Calculated properties

hexagonal BIr (P-6m2), Cl on the B site, 1 in 18 | DFT-r2SCAN | a-axis lattice constant 3.095 angstrom | unit-cell parameter c 2.722 angstrom | mean distance between the dopant and its 6 nearest neighbours 2.526 angstrom | relative change in volume per atom 4.943 %
rhombohedral O12V6W (R-3) | DFT (LDA) | DOS within ~0.4 eV of EF 0.669 states/eV per atom | near-EF spin polarization 77.45 % | maximum local spin moment 1.765 μB
tetragonal Cl4Cs2F2Ge (I4/mmm), Ga on the Ge site, 1 in 4 | DFT (LDA) (remark: doubtful) | total spin magnetic moment of the cell 0.000 μB | maximum local spin moment 0.000 μB
Mg4Zn4S5Se3 (P3m1) | DFT-HSE06 | theoretical maximum gap around the Fermi energy 2.829 eV | theoretical occupied-unoccupied gap 2.829 eV
cubic Al4FeMn8V3 (Pm-3m) | mBEEF (remark: doubtful: it includes the strain energy of another functional's geometry) | enthalpy of formation -0.21 eV per atom
rhombohedral Ag2As2CaLi2(11-20) surface (R-3m), 11.0 Å film | DFT-PBEsol | surface energy per unit area 0.89 J m⁻²
tetragonal BBe4(100) surface (P4/nmm), 8.3 Å film | rev-vdW-DF2 (remark: doubtful: it includes the strain energy of another functional's geometry) | surface energy per unit area 2.29 J m⁻²
trigonal Ca2Cl2S (P-3m1) | r2SCAN+D3(BJ) | volume 25.4 A^3/atom
Ag2PdCoF6 (P-1), (110) surface, 9.6 Å film | HSEsol | theoretical electronic band gap 0.50 eV
monoclinic BaO3PtSr(100) surface (C2/m), 19.4 Å film | SCAN+rVV10 (remark: doubtful: it includes the strain energy of another functional's geometry) | surface energy per unit area 0.78 J m⁻²
tetragonal BaSi2Zn2(100) surface (I4/mmm), 8.9 Å film | HISS+SOC (remark: doubtful: it includes the strain energy of another functional's geometry) | surface energy per unit area 0.84 J m⁻²
cubic MgO2, Be on the O site, 3.12% Be | DFT-r2SCAN | theoretical maximum gap around the Fermi energy 2.832 eV | theoretical occupied-unoccupied gap 2.832 eV; vs experimental value: MgO2 (Pa-3): optical gap 4.41 eV (nanostructure, UV-Vis absorption)
triclinic BaCoO7P2 (P-1), N on the O site (site 2 of 7), 7.14% N | DFT-r2SCAN (remark: doubtful: the cell may not be fully relaxed) | theoretical maximum gap around the Fermi energy 1.397 eV
monoclinic MoV9W (Cm) | DFT-r2SCAN | volume 13.7 A^3/atom
hexagonal BaNi3Zn2 (P6/mmm), neutral Ni on the Zn site, 36-atom cell | r2SCAN+rVV10 | DOS within ~0.4 eV of EF 0.552 states/eV per atom
tetragonal CHfNZr (I-4m2), neutral N vacancy defect, 32-atom cell | GAM | DOS within ~0.4 eV of EF 0.262 states/eV per atom